{"formula": "Br3Cs2HgI", "sg": "Immm", "xc": "GGA-PBEsol", "volume [Å³ per atom]": 41.4}
{"formula": "Au2CdPd", "sg": "F222", "xc": "PET-MAD-S 1.6 (machine-learned potential)", "volume [Å³ per atom]": 17.4}
{"formula": "CdGaSbTe", "sg": "R3m", "case": "+2.25% biaxial strain in the (0001) plane", "xc": "SevenNet-0 (machine-learned potential)", "volume [Å³ per atom]": 34.3}
{"formula": "Au2HfTi", "sg": "P4mm", "case": "at 10 GPa", "xc": "r2SCAN+SOC", "volume [Å³ per atom]": 17.0}
{"formula": "MoSi6Ta2", "sg": "C222", "xc": "TPSS", "volume [Å³ per atom]": 14.0}
{"formula": "K2ThCu2S4", "sg": "C2/m", "case": "at 6 GPa", "xc": "r2SCAN+D3(BJ)", "volume [Å³ per atom]": 20.4}
{"formula": "BiNiTe", "sg": "Pmn21", "xc": "r²SCAN", "volume [Å³ per atom]": 23.3}
{"formula": "B2 VRu", "sg": "Pm-3m", "measured": "volume 13.37 Å³/atom (diffraction)", "xc": "OFR2", "volume [Å³ per atom]": 13.2}
{"formula": "MgSe3Te2Zn4", "sg": "R3m", "xc": "PET-MAD-S 1.6 (machine-learned potential)", "volume [Å³ per atom]": 25.8}
{"formula": "InS6Y3", "sg": "R3", "xc": "GGA-PBEsol", "volume [Å³ per atom]": 24.0}
{"formula": "CsI5Li3Rb", "sg": "Cm", "xc": "PET-OMat-S+D3(BJ) (machine-learned potential)", "volume [Å³ per atom]": 36.0}
{"formula": "aluminium", "sg": "P6/mmm", "measured": "Al (Fm-3m): volume 16.41 Å³/atom (diffraction)", "xc": "HSE", "volume [Å³ per atom]": 17.0}
{"formula": "Hf3In2Ru", "sg": "P4/mmm", "xc": "r²SCAN", "volume [Å³ per atom]": 20.1}
{"formula": "chalcopyrite zinc germanium diarsenide", "case": "(110) in-plane biaxial strain of +1.2%", "measured": "unstrained ZnGeAs2 (I-42d): volume 22.40 Å³/atom (diffraction)", "xc": "r2SCAN+D3(BJ)", "volume [Å³ per atom]": 22.6}
{"formula": "AlCu2GaSTe3", "sg": "P1", "xc": "r²SCAN", "volume [Å³ per atom]": 24.9}
{"formula": "Cu5In", "sg": "P-62m", "xc": "optB88-vdW", "volume [Å³ per atom]": 13.6}
{"formula": "MgZn3O4", "sg": "P-4m2", "xc": "vdW-DF2", "volume [Å³ per atom]": 12.9}
{"formula": "AgCaH6Rh", "sg": "F-43m", "case": "+0.75% [001] uniaxial strain", "xc": "GGA-PBEsol", "volume [Å³ per atom]": 9.2}
{"formula": "Ir4ScSr", "sg": "F-43m", "xc": "PBEsol+U", "volume [Å³ per atom]": 17.5}
{"formula": "CdHgS2", "sg": "Cm", "xc": "Stillinger-Weber (force field)", "volume [Å³ per atom]": 25.0}
{"formula": "B2CrRe", "sg": "Amm2", "xc": "HSEsol", "volume [Å³ per atom]": 8.9}
{"formula": "AlIr", "sg": "P3m1", "xc": "rSCAN", "volume [Å³ per atom]": 14.3}
{"formula": "AuRbSSe", "sg": "Pmc21", "xc": "r²SCAN", "volume [Å³ per atom]": 28.4}
{"formula": "MgNb2O6", "sg": "Amm2", "measured": "MgNb2O6 (Pbcn): volume 11.31 Å³/atom (diffraction)", "xc": "r2SCAN+D3(BJ)", "volume [Å³ per atom]": 16.8}